Hf2Sn2Se4Te3S, sheet
functional: PBEsol
remark: doubtful
workfunction: 5.5 eV

NbW (0 1 0) (Cmmm), thickness t = 20.5 Å
functional: PBEsol
workfunction: 4.9 eV

ordered NbAs0.5P0.5 (0 1 0) (Imm2), thickness t = 5.1 Å
functional: PBEsol
workfunction: 4.5 eV

Ni (nickel), (111) film, thickness ≈ 14 Å, Ru substituted for the outermost Ni
functional: LDA
workfunction: 5.6 eV

Sr2VO4, (001) film, about 13 Å thick, with Ba for the outermost Sr
functional: LDA
workfunction: 0.8 eV

Heusler LiAg2Sn (1 1 0) (Fm-3m), thickness t = 6.9 Å
functional: PBE+D2
workfunction: 4.2 eV

ordered W0.6Mo0.4 (1 0 0) (C2/m), thickness t = 12.8 Å
functional: LDA
workfunction: 4.6 eV

TiPdGe (10-10) (P-62m), thickness t = 7.6 Å
functional: PBEsol
workfunction: 4.4 eV

hexagonal close-packed zinc (0001), thickness t = 7.4 Å
functional: PBE
workfunction: 4.3 eV
expt.: work function 4.26 eV ((0001) face, photoelectric)

Nb3CN2 (0 0 1) (Immm), thickness t = 14.1 Å
functional: PBE
workfunction: 3.3 eV

ordered PtGe0.5Si0.5 (1 1 0) (P4mm), thickness t = 7.3 Å
functional: PBEsol
workfunction: 5.0 eV

1T-niobium disulphide, sheet, 1L nanosheet
functional: PBEsol
workfunction: 5.4 eV

B19 MoIr (1 0 0), thickness t = 11.1 Å
functional: PBE
workfunction: 4.8 eV

VAu4 (I4/m), (110) surface, 4.5 Å film
functional: PBEsol
workfunction: 5.0 eV

ordered Hf0.4Ti0.6N (0 0 1) (Immm), thickness t = 22.9 Å
functional: PBE
workfunction: 2.9 eV

FeMoSi2 (1 0 0) (P21), thickness t = 13.9 Å
functional: r2SCAN+rVV10
remark: doubtful
workfunction: 3.9 eV

TaSeS (R3m), sheet, 3-layer slab
functional: LDA
remark: doubtful
workfunction: 6.0 eV

CoPd (11-20) (P-6m2), thickness t = 5.3 Å
functional: PBEsol
workfunction: 4.7 eV

FePt (R-3m), (11-20) surface, 8.1 Å film
functional: PBEsol
workfunction: 4.9 eV

YP (yttrium monophosphide) (Fm-3m), (0 0 1) facet, thickness t = 16.8 Å
functional: r2SCAN
workfunction: 4.0 eV

delafossite CuRhO2 (R-3m), (10-10) surface, 3.6 Å film
functional: PW91
workfunction: 5.5 eV

L12 Ni3Mn (1 1 1) (Pm-3m), thickness t = 8.1 Å
functional: revPBE
workfunction: 4.7 eV

Li2GaPTe (1 1 0) (P4/mmm), thickness t = 5.1 Å
functional: PBEsol
workfunction: 5.0 eV

ordered Ni2Ge0.5Si0.5 (0 1 0) (Pmn21), thickness t = 15.0 Å
functional: PBEsol
workfunction: 4.7 eV

Hf2ZrCN2 (I4/mmm), (001) surface, 20.8 Å film
functional: PBE+rVV10L
workfunction: 2.6 eV

PbSiGe2 (11-20) (R3m), thickness t = 6.3 Å
functional: PBEsol
workfunction: 4.8 eV

1T-NiTe2 (P-3m1), (10-10) surface, 6.7 Å film
functional: PBE
workfunction: 4.9 eV
expt.: NiTe2 (P-3m1): work function 4.5 eV (single crystal, (0001) face, 300 K, low-energy cutoff in two-photon photoemission)

ScAg2 (I4/mmm), (110) surface, 5.0 Å film
functional: r2SCAN
workfunction: 3.8 eV

CoPt, (110) film, thickness: approx. 11 Å
functional: PBE
workfunction: 5.1 eV

HfNiSi2 (1 0 0) (Pmn21), thickness t = 3.8 Å
functional: r2SCAN
workfunction: 4.4 eV

SrRu2As2 (1 0 0) (I4/mmm), thickness t = 6.2 Å
functional: r2SCAN+SOC
workfunction: 3.9 eV

Ti2PBr (P-6m2), (11-20) surface, 6.7 Å film
functional: PBE
workfunction: 3.8 eV